First-principles data

Compound & Space group & Functional & Bulk modulus [GPa] & lab value \\
\hline
ZrAu3 & Pmmn & r2SCAN meta-GGA & 159 & - \\
Ba4Bi4Nb & P4_2/nmc, no. 137 & r2SCAN+rVV10 & 31 & - \\
Sc4Hf3N8 & I4/mmm & r2SCAN meta-GGA & 211 & - \\
Ba3C6Si4 & P6/mmm, no. 191 & r2SCAN meta-GGA & 88 & - \\
KMoO3 & Cmcm, no. 63 & r2SCAN meta-GGA & 155 & - \\
ringwoodite (dimagnesium silicate) & - & r2SCAN meta-GGA & 192 & bulk modulus 184 GPa (spinel, 300 K) \\
Ge2SSe & R3m, no. 160 & r2SCAN+rVV10 & 34 & - \\
Ba3NiO4 & Cmcm & r2SCAN meta-GGA & 86 & - \\
K2Zn(SO4)2·6H2O & P21/c & r2SCAN meta-GGA & 28 & - \\
Gd3LuO16Pa4 & P-4m2, no. 115 & r2SCAN meta-GGA & 209 & - \\
ScHf2IrGeSi & Cmcm & r2SCAN meta-GGA & 143 & - \\
calcium scandium oxide & Cmcm, no. 63 & r2SCAN meta-GGA & 162 & - \\
Ge3Ir2S3 & R-3, no. 148 & r2SCAN meta-GGA & 128 & - \\
Co5Ir4 & Cmcm, no. 63 & r2SCAN meta-GGA & 269 & - \\
As2Ca5Se6Sr2Zn2 & P3m1, no. 156 & r2SCAN+rVV10 & 50 & - \\
HoNb4Se8 & P6_3/mmc, no. 194 & r2SCAN+rVV10 & 68 & - \\
C7Hf4Sc2Ta2 & C2/m, no. 12 & r2SCAN meta-GGA & 199 & - \\
CdGa3Hg3In3P14Sn4 & C2, no. 5 & r2SCAN+rVV10 & 73 & - \\
Cu3Po3SeTa & Cm, no. 8 & r2SCAN meta-GGA & 44 & - \\
BiLa7Ni8O32 & P1, no. 1 & r2SCAN+U & 102 & - \\
Al5K3Te8 & C2, no. 5 & r2SCAN+rVV10 & 21 & - \\
calcium dicarbide-III & C2/m, no. 12 & r2SCAN meta-GGA & 59 & CaC2 (CaC2-I, tetragonal, I4/mmm): bulk modulus 62 GPa (powder, in situ high-pressure XRD) \\
Se4SnTe8Zn11 & P1, no. 1 & r2SCAN meta-GGA & 47 & - \\
Ge5O14Tl8 & R-3c, no. 167 & r2SCAN meta-GGA & 31 & - \\